Pd2TeSe3 (space group P2_1, monoclinic); MACE-MPA-0 (machine-learned potential); Hill-averaged shear modulus GH 22.01 GPa; Young's modulus E in the Hill approximation 59.08 GPa
MgCdHf2Re4Fe4 (space group P1, triclinic); r2SCAN (remark: doubtful: it includes the strain energy of another functional's geometry); ΔH_mix relative to MgHfRe2Fe2 (Pm) and CdHfRe2Fe2 (Pm) -1.548 meV per atom
InGaN2 (space group Pmn2_1, orthorhombic), (100) surface, 6.8 Å film; HSE06@PBE; ionisation energy 6.3 eV
Be2Ge2As3P (space group Pm, monoclinic); PET-OMat-S (machine-learned potential); E_f -0.1 eV atom⁻¹
chalcopyrite lithium gallium telluride (space group I-42d, tetragonal); PBEsol; highest zone-center phonon frequency of the computed cell 323.6 cm-1
α-magnesium antimonide, neutral vacancy on the antimony sublattice (V_Sb), under -1.5% of biaxial strain in the (0001) plane, 45-atom cell, Mg-rich; r2SCAN (remark: doubtful: it includes the strain energy of another functional's geometry); formation enthalpy 1.3 eV
L12 MgAg3 (space group Pm-3m), (111) surface, 9.4 Å film; r2SCAN (remark: doubtful); work function 4.3 eV
Sn2SSe (space group Pmn2_1, orthorhombic), (100) surface, 6.2 Å film; SevenNet-0 (machine-learned potential); surface energy per unit area 0.3 J/m²
rock-salt scandium antimonide; PBE; cell volume per atom 26 Å³/atom; vs observed: volume = 25.14 Å³/atom (diffraction)
VMnB2 (space group Amm2, orthorhombic); LDA; density of states within about 0.2 eV of the Fermi energy 0.650 states/eV per atom; average Fermi velocity 2.751 10⁵ m/s; spin polarization P close to the Fermi level 35.79 %; maximum local spin moment 1.614 Bohr magnetons
In3Ga4P2As5 (space group R3m, rhombohedral); LDA (remark: doubtful: it includes the strain energy of another functional's geometry); E_f -0.2 eV atom⁻¹
zinc-blende SiGe, gallium atom occupying a silicon lattice site (Ga_Si), 1 in 16; PW91 (remark: doubtful: it includes the strain energy of another functional's geometry); substitutional energy 0.1 eV
MgCdCl2Br2 (space group Cm), sheet, 1 layer; PBE+D3(BJ); energy of cleavage 0.2 J/m²
HfZrTi2Si8 (space group Cm, monoclinic), tungsten atom occupying a titanium lattice site (W_Ti), 1 in 4; PBE; lattice parameter along the a axis 7.222 Å; b-axis length 7.253 Å; unit-cell parameter c 7.303 Å; mean dopant–neighbour distance over the 10 closest atoms 2.686 Å; relative change in volume per atom -0.331 %
Li2ScBiS4 (space group C2/m, monoclinic), (010) surface, 7.6 Å film; MACE-MPA-0 (machine-learned potential); surface energy per unit area 0.5 J/m²
SnGe5N8 (space group Pm, monoclinic); PBEsol; cell volume per atom 13 Å³/atom
Ru (space group Fm-3m), (111) surface, 13.0 Å film; LDA; density of states within about 0.2 eV of the Fermi energy 1.215 states/eV per atom
Fe2Co3Ni3 (space group P-4m2), Li substituting for Ni (next to 4 Co, 4 Fe and 4 Ni), 8.33% Li; PBEsol; density of states within about 0.4 eV of the Fermi energy 0.897 states/eV per atom; spin polarization P close to the Fermi level -42.60 %; total spin magnetic moment of the cell 46.02 Bohr magnetons; maximum local spin moment 2.683 Bohr magnetons
Pd5TlAs (space group P4/mmm, tetragonal), neutral vacancy on the thallium sublattice (V_Tl), 28-atom cell; r2SCAN; density of states within about 0.4 eV of the Fermi energy 0.307 states/eV per atom
GaAl2P3 (space group P1, triclinic), tin atom occupying an aluminum lattice site (Sn_Al) (site 2 of 4), 1 in 8; PBE; calculated widest band gap in the vicinity of the Fermi level 1.153 eV; calculated HOMO-LUMO energy gap ΔEHL 0.000 eV
WC-type niobium nitride, (11-20) surface, 5.9 Å film; PBEsol; work function 4.1 eV; vs observed: NbN (phase not stated): work function = 3.92 eV
Cd2SeTe (space group P3m1, trigonal), (11-20) surface, 8.9 Å film; PBEsol; calculated bandgap energy 1.5 eV
Sc2ZnSnO6 (space group R3, rhombohedral), nitrogen atom occupying an oxygen lattice site (N_O) (site 2 of 2), 16.7% N; PBEsol (remark: doubtful); maximum local spin moment 0.499 Bohr magnetons
alpha-quartz germanium dioxide; PBEsol; calculated widest band gap in the vicinity of the Fermi level 3.367 eV; calculated HOMO-LUMO energy gap ΔEHL 3.367 eV; vs observed: band gap = 6.6 eV (hexagonal, quartz type)
InAl3P4 (space group Cm, monoclinic); GLLB-SC; directionally averaged hole effective mass (harmonic mean) 0.461 m_0
Sr2HfTiO6 (space group P4/mmm, tetragonal); r2SCAN+rVV10; E_f -3.6 eV atom⁻¹
Bi2SSeTe, sheet; LDA (remark: doubtful); ionisation energy 6.1 eV
MgO (space group Fm-3m), neutral Mg vacancy, 32-atom cell, O-rich; PBEsol; formation enthalpy 3.0 eV
TiNbO4 (space group Cmmm), (010) surface, 13.6 Å film; PBE; work function 4.4 eV
LiNbO2 (space group Cmcm), N substituting for O, under -1% of biaxial strain in the (11-20) plane, 25% N; PBE (remark: doubtful); total spin magnetic moment of the cell 0.157 Bohr magnetons; maximum local spin moment 0.090 Bohr magnetons
zinc-blende aluminum antimonide, (110) surface, 6.5 Å film; PBEsol; work function 5.0 eV; vs observed: work function = 4.86 eV (single crystal, (110) face, 300 K)
NiCuSi (space group F-43m, cubic), (110) surface, 9.5 Å film; revPBE; work function 4.3 eV